Computed values

Al₄BSb₅ (space group Imm2), (1 0 0) surface, 4.2 Å thick layer | PBEsol | ionization potential: 5.15 eV
GaAlBi2 (space group P3m1) | PBEsol | a-axis lattice constant: 4.472 Å | c: 7.357 Å
InGaO3 (space group R-3), (0001) surface, 9.4 Å film | PBE | ionization potential: 6.35 eV
AlGaB₄N₆ (space group Pm), neutral F at an interstitial site (Fᵢ), 24 atoms per supercell, pure elements as reference | r2SCAN | formation energy: 2.95 eV
Al2CO (space group P-6m2), neutral C vacancy, 32-atom cell, from the pure elements | PBEsol (remark: doubtful) | formation energy: 4.18 eV
Sc4InGaN6 (space group C2/m), neutral Sc vacancy (site 2 of 2), 24-atom cell | PBE (remark: doubtful: the moment doesn't fit the electron count, so bands are partly filled on this k-mesh) | total magnetic moment per cell: 1.643 Bohr magnetons | largest atomic spin magnetic moment: 0.259 Bohr magnetons
ZrTiSe₄, atomically thin sheet | PBE+SOC | work function φ: 5.37 eV
IrO2 (space group P42/mnm), Al substituting for Ir, 1 in 8 | PBE | a-axis lattice constant: 4.527 Å | c: 3.148 Å | mean dopant-site bond length (CN = 6): 1.933 Å | volume change per atom: -1.913 %
chalcopyrite CuGaSe₂, (1 1 0) surface, 4.0 Å thick layer | LDA (remark: doubtful: it includes the strain energy of another functional's geometry) | specific surface energy: 0.48 J m-2
Nb, (1 1 0) surface, 6.9 Å thick layer | optB86b-vdW | work function φ: 4.78 eV [measured: work function = 4.63 eV ((110) face)]
Sn2SbCl (space group R-3m), (11-20) surface, 6.7 Å film | WC | specific surface energy: 0.55 J m-2
Pd4S (space group P-421c), (001) surface, 5.5 Å film | SevenNet-l3i5 (machine-learned potential) | specific surface energy: 0.83 J m-2
anatase-type ZrO2 (space group I41/amd), (110) surface, 4.2 Å film | PET-OMat-S+D3(BJ) (machine-learned potential) | specific surface energy: 1.93 J m-2 [measured: ZrO2 (monoclinic, P21/c): mean surface energy = 3.4 J/m² (surface enthalpy, anhydrous surface, averaged over facets, calorimetry on nanoparticles)]
Li2RhGa (space group F-43m), neutral Li vacancy (next to 4 Ga and 4 Li), 32-atom cell | PBEsol | DOS near E_F (about ±0.4 eV): 0.330 states/eV per atom
GaAlAsSb (space group P3m1) | PBEsol (remark: doubtful: the gap is so narrow that the bands may be inverted) | electron effective mass m*: 0.11 mₑ
BP, film with its surfaces parallel to the (110) planes, slab thickness of about 10 Å | WC | EA: 5.15 eV